Calculated properties

[r2SCAN] LiAgGa2Te4 (space group I-4), +3.6% uniaxial strain along [110], other dimensions held (remark: without LO-TO splitting): highest Γ-point phonon frequency = 291 cm-1
[revTPSS] indium oxide (In2O3) (space group C2/m, No. 12): calculated electronic band gap = 1.0 eV [measured: In2O3 (Ia-3): band gap = 2.8 eV (indirect)]
[PBEsol] CdGe2SiP4 (space group Fmm2, No. 42) (remark: without LO-TO splitting): highest Γ-point phonon frequency = 478 cm-1
[HSE03] lutetium titanium nitride (LuTiN2) (space group R-3m, No. 166) (remark: without LO-TO splitting): highest Γ-point phonon frequency = 619 cm-1
[LDA] TiAl5 intermetallic (space group Cm, No. 8): average volume per atom = 16 Å³/atom
[r2SCAN] lanthanum yttrium oxide (La3YO) (space group Pm-3m, No. 221), pressure: 0.5 GPa: a = 5.177 Å, ρ = 6.244 g/cm^3, average distance from each atom to its closest neighbor = 2.803 Å, minimum distance from O to its nearest neighbors = 2.588 Å, longest O–neighbour distance in the first coordination sphere = 2.588 Å, volume strain ε_V = -0.943 %
[MACE-MPA-0 (machine-learned potential)] CaCu4Zn2 intermetallic (space group I4/mmm, No. 139): heat of formation = -0.1 eV per atom
[r2SCAN] Ca4Pd4ZnAg intermetallic (space group C2/m, No. 12): density of electronic states g(E) within roughly 0.2 eV on either side of the Fermi level = 0.367 states/eV per atom
[HSE06] In2Ga4PSb5 (space group P3m1) (remark: doubtful: the gap is so narrow that the bands may be inverted): directionally averaged hole effective mass (harmonic mean) = 0.106 m_e
[BEEF-vdW] AlB2P2Sb (space group P3m1): heat of formation = 0.0 eV per atom
[LDA] beta-KrF2 (space group P4_2/mnm, No. 136), pressure: 2 GPa: calculated electronic band gap = 2.2 eV
[PET-OMAD-S (machine-learned potential)] D022-TiGa3 (space group I4/mmm, No. 139): stiffness matrix element C44 = 66.95 GPa, Poisson's ratio ν_H in the Hill approximation = 0.233, polycrystalline longitudinal elastic wave velocity v_l = 5.279 km/s, transverse sound velocity v_t of the polycrystalline aggregate = 3.114 km/s, Θ_D (elastic) = 414.5 K
[r2SCAN] tetragonal SiS2 (space group I-42d, No. 122), under biaxial strain of +0.8% in the (001) plane: calculated lowest direct bandgap = 3.747 eV
[M06-2X] Th2P2Se (space group P-3m1, No. 164): calculated lowest direct bandgap = 2.845 eV
[PET-OMat-S (machine-learned potential)] BaAu5Zn intermetallic (space group I-4m2, No. 119): heat of formation = -0.4 eV per atom
[r2SCAN] yttrium tungsten oxide (Y6WO12) (space group R-3, No. 148): average volume per atom = 14 Å³/atom [measured: volume = 13.45 Å³/atom (diffraction)]